First-principles data

r2SCAN meta-GGA predicts that CaNbP2 in R-3m has an average volume per atom of 19 Å³/atom.

DFT-LDA gives InAl4P5 in I-4m2 an average volume per atom of 21 Å³/atom.

SG4 gives YPtNi in Imma an average volume per atom of 16 Å³/atom.

rVV10 gives HfSnPtSe6 in R3 (+2.4% biaxial strain in the (0001) plane) an average volume per atom of 26 Å³/atom.

PET-MAD-S 1.6 (machine-learned potential) predicts that Hf2ZrTi3N6 in C2/m has an average volume per atom of 11 Å³/atom.

r2SCAN+D3(BJ) predicts that InSnS3 in P-31m has an average volume per atom of 25 Å³/atom.

r2SCAN meta-GGA predicts that Pb2O3 in R-3 (remark: doubtful: it relaxed to a cell whose proportions differ from the given one's by over 8%) has an average volume per atom of 18 Å³/atom. Experimentally, Pb2O3 (P21/c) has a volume of 15.28 Å³/atom (diffraction).

N12-SX predicts that Rb3Na3As2 in R-3m has an average volume per atom of 36 Å³/atom.

DFT (PBEsol) gives Cs2ZnI3Cl in Immm an average volume per atom of 39 Å³/atom.

DFT-LDA gives fluorite-type PtAl2 in Fm-3m (-1.2% uniaxial strain along [001]) an average volume per atom of 17 Å³/atom. When unstrained PtAl2 (Fm-3m) is measured, the volume is 17.20 Å³/atom (diffraction).

HSE06 hybrid DFT predicts that GaTaO4 in Cmmm has an average volume per atom of 11 Å³/atom.

r2SCAN meta-GGA predicts that V7Re in I4/mmm has an average volume per atom of 13 Å³/atom.